First-principles data

| Compound | Symmetry | Case | Theory | Remark | Result | experiment |
|---|---|---|---|---|---|---|
| fergusonite SmNbO4 | - | on the r2SCAN+D4 structure | DFT (r2SCAN) | of the electrons alone, at long wavelengths | refractive index n 2.11; birefringence 0.109 | - |
| Ca3Fe2Si3O12 | Ia-3d | - | PBEsol, at 300 K with vibrations, on the crystal relaxed again in that | - | atomic volume 11.1 Å³ per atom | volume = 10.98 Å³/atom (350 K, diffraction) |
| rock-salt NaBr | No. 225 | - | DFT (LDA) | - | bulk modulus B0 27 GPa | bulk modulus = 19.9 GPa (NaCl structure, 298 K, adiabatic) |
| double perovskite Ca2InNbO6 | - | - | r²SCAN+D4 | - | static εr 26.2 | Ca(In0.5Nb0.5)O3 (alloy, perovskite): static permittivity = 30 (ceramic, microwave frequency) |
| tetragonal spinel ZnMn2O4 | - | - | rev-vdW-DF2 | - | cell length a 5.712 Å; c 9.285 Å | a = 5.716, c = 9.227 Å (powder, 300 K, time-of-flight neutron diffraction) |
| LiTi2O4 spinel | - | - | BLYP | - | calculated bandgap energy 0.00 eV | - |
| c-Zr3N4 | - | on the r2SCAN structure | G₀W₀@HSE06 | - | calculated Eg (direct) 1.69 eV | band gap = 1.6 eV (cubic Th3P4 type, direct; spectroscopy combined with theory, soft X-ray spectroscopy) |
| β-SeCl4 | - | - | rev-vdW-DF2 | - | E_form -0.51 eV atom⁻¹ | formation enthalpy = -188.7 kJ/mol, or -0.3911 eV/atom (monoclinic, 298 K) |
| tetragonal BiOBr | - | - | BLYP | it relaxed far from the starting structure | atomic volume 36.0 Å³ per atom | volume = 20.64 Å³/atom (diffraction) |
| orthorhombic I | No. 64 | on the r2SCAN+rVV10 structure | r²SCAN0 | - | calculated bandgap energy 2.42 eV | band gap = 1.3 eV |
| rock-salt RbCl | No. 225 | - | HSE06+D3 | - | cell length a 6.503 Å | a = 6.581 Å (NaCl structure, 300 K) |
| B2 ZrCo | - | - | BLYP | - | cell length a 3.234 Å | a = 3.196 Å (X-ray diffraction) |
| Bi12GeO20 | I23 | on the r2SCAN structure | PBE0 | - | calculated bandgap energy 4.32 eV | optical gap = 3.0 eV (approximate absorption edge) |
| body-centered cubic V | - | - | r²SCAN+rVV10 | - | c33 286 GPa; c44 17.5 GPa; c66 17.5 GPa | C44 = 43.4 GPa (bcc, 298 K) |
| hexagonal LiIO3 | - | - | PBE0 | - | static εr 7.3 | static permittivity = 6.6 (for longitudinal-wave transducer element) |
| rutile-type NiF2 | - | - | DFT-PBE | - | c33 195 GPa; c44 39.4 GPa; c66 85.9 GPa | C33 = 220.8 GPa (300 K, ultrasonic pulse superposition), C44 = 46.5 GPa (300 K, ultrasonic pulse superposition), C66 = 99.4 GPa (300 K, ultrasonic pulse superposition) |
| Ca2N | No. 166 | - | HSEsol, Reuss's bound, as under hydrostatic pressure | - | bulk modulus B0 35 GPa | bulk modulus = 45 GPa (synchrotron powder XRD in a diamond-anvil cell at room temperature) |
| defect chalcopyrite HgGa2Se4 | - | - | BEEF-vdW | - | cell length a 5.932 Å; c 11.056 Å | a = 5.715, c = 10.78 Å (defect chalcopyrite, 298 K) |
| NaSb | No. 14 | - | optB88-vdW | - | atomic volume 29.8 Å³ per atom | volume = 29.80 Å³/atom (diffraction) |
| BaAl4Se7 | No. 7 | - | PBE+D3 | - | atomic volume 25.8 Å³ per atom | volume = 25.32 Å³/atom (93 K, diffraction) |
| Hf3Si2 | No. 127 | - | r²SCAN+rVV10 | - | cell length a 6.988 Å; c 3.643 Å | a = 6.988, c = 3.675 Å (X-ray diffraction) |
| Na | Im-3m | - | optB86b-vdW | - | cell length a 4.182 Å | a = 4.291 Å (bcc) |
| LaOBr | No. 129 | - | DFT-PBE | it relaxed far from the starting structure | atomic volume 24.7 Å³ per atom | volume = 21.07 Å³/atom (diffraction) |
| K2Au2SnS4 | No. 2 | - | DFT-PBE | - | cell length a 7.493 Å; lattice parameter b 8.477 Å; c 9.547 Å; α 71.00 deg; lattice parameter β 81.89 deg | - |